First-principles data

RPBE run on ZnP2O6 in C2/c finished: mean atomic volume = 12.4 Å³ per atom [lab value: volume 11.31 Å³/atom (diffraction)]
GFN1-xTB (tight binding) run on ordered In0.75Al0.25N in Pm finished: mean atomic volume = 16.0 Å³ per atom
rigid-ion Morse (force field) run on Ti2SiO6 in C2 finished: mean atomic volume = 16.6 Å³ per atom
PBEsol run on PbBaGe2O6 in P4/mmm finished: mean atomic volume = 11.7 Å³ per atom